Computed values

r²SCAN run on HfZrTi2N4 (R3m) (remark: doubtful: it includes the strain energy of another functional's geometry) finished: formation energy = -1.94 eV/atom
r²SCAN run on RhCuAl4 (P4/mmm, tetragonal), under 10 GPa pressure finished: volume = 15.2 Å³/atom
r²SCAN run on zincblende LiF finished: density = 2.195 g/cm³, mean distance to the nearest neighbour = 1.854 Å, lattice constant a = 4.282 Å, shortest distance from Li to another atom = 1.854 Å; vs measured: LiF (cubic, Fm-3m): density = 2.64 g/cm³ (298 K)
r²SCAN run on Cd4S2SeTe (Cm, monoclinic), -3% biaxial (001) strain at constant perpendicular cell length (remark: doubtful) finished: energy relative to the unstrained cell = 20.97 meV/atom
PBE run on SmCo2Sn2 (P4/nmm) finished: volume = 19.7 Å³/atom
PBEsol run on LaNi4Au (P-6m2, hexagonal), same cell size and shape as LaNi4Cu finished: net magnetic moment = 0.15 μB/atom
PBE+D3(BJ) run on AlPN2 (P3m1, trigonal) finished: density of states within about 0.4 eV of the Fermi level = 0.155 states/eV per atom
SevenNet-0+D3(BJ) (machine-learned potential) run on ordered Zr0.5Ti0.5S2 (P-3m1, trigonal), +3% isotropic strain within the (0001) plane (remark: without LO-TO splitting) finished: highest zone-center phonon frequency = 328 cm-1
PBE run on Ge3Si3N8 (C2), +1.2% uniaxial strain along [100] finished: longest distance from Ge to its first shell of neighbours = 1.883 Å, mean transverse strain = -0.289 %
PBE run on 3R-AgNiO2 (R-3m, rhombohedral), -0.8% strain applied along the [11-20] axis finished: computed band gap = 0.00 eV
PET-OMat-S (machine-learned potential) run on Nb2TiC (P6_3/mmc, hexagonal) finished: volume = 15.4 Å³/atom
rev-vdW-DF2 run on WAg (Pm-3m) finished: volume = 16.5 Å³/atom
r²SCAN run on SrO2 (I4/mmm, tetragonal), same cell size and shape as BaO2 finished: hole mass (harmonic mean over directions) = 2.304 m_e
SevenNet-l3i5 (machine-learned potential) run on Ta4Co6RhCu (Cm), at 3 GPa finished: volume = 13.0 Å³/atom
SevenNet-0+D3(BJ) (machine-learned potential) run on Sc2F3Br3 (R3, rhombohedral) finished: shear modulus (Hill average) = 9.68 GPa, Young's modulus (Hill average) = 25.51 GPa, elastic constant C11 = 68.32 GPa, elastic constant C12 = 31.77 GPa, elastic constant C13 = 7.53 GPa, elastic constant C33 = 22.50 GPa
PBE+U run on Ba5Mn5O14 (P-3m1, trigonal) finished: net magnetic moment = 0.71 μB/atom
MEAM (force field) run on NiFeCo (I4mm) (remark: without LO-TO splitting) finished: highest zone-center phonon frequency = 279 cm-1
rSCAN run on ScP (P63/mmc), on the lattice of TiP finished: density of states within about 0.2 eV of the Fermi level = 0.134 states/eV per atom
LDA run on Ru2SbS (Pmm2) finished: computed band gap = 0.00 eV
PBEsol run on bcc K finished: density of states within about 0.2 eV of the Fermi level = 0.750 states/eV per atom, mean Fermi velocity = 8.130 10⁵ m/s, Drude plasma energy (mean over directions) = 4.225 eV, resistivity times mean free path, ρλ (mean over directions) = 21.84 10⁻¹⁶ Ω m²; vs measured: plasma energy = 3.9 eV
MACE-MPA-0 (machine-learned potential) run on AgCu2Sn (F-43m) finished: volume = 16.4 Å³/atom
HSE06 run on α-GeTe (R3m), -2.4% biaxial strain in the (0001) plane finished: computed band gap = 0.22 eV; vs measured: unstrained GeTe (distorted rock salt, R3m): band gap = 0.6 eV
PBEsol run on TiGeSi2O8 (Immm, orthorhombic) finished: formation energy = -2.56 eV/atom
SevenNet-0 (machine-learned potential) run on Sr2TaSnO6 (P4/mmm, tetragonal) (remark: without LO-TO splitting) finished: highest zone-center phonon frequency = 613 cm-1